How well do first-principles methods describe TaN (P-62m)?

Superconducting temperature
- calculated, Eliashberg theory (on r2SCAN's linear response, with PBEsol's spin-orbit correction), by isotropic Eliashberg theory: 0 K
- calculated, r2SCAN: 0 K
- calculated, PBEsol + SOC: 0 K
- measured: 1.8 K (ε, hexagonal)

Lattice constant c
- calculated, PBEsol: 2.897 Å
- calculated, r2SCAN: 2.913 Å
- calculated, PBE: 2.924 Å
- calculated, LDA: 2.876 Å
- measured: 2.906 Å (ε, hexagonal)
- measured: 2.908 Å (ε, hexagonal, powder, Debye-Scherrer X-ray diffraction)
- measured: 2.911 Å (diffraction)

Lattice constant a
- calculated, PBE: 5.23 Å
- calculated, r2SCAN: 5.21 Å
- calculated, LDA: 5.148 Å
- calculated, PBEsol: 5.183 Å
- measured: 5.185 Å (ε, hexagonal, powder, Debye-Scherrer X-ray diffraction)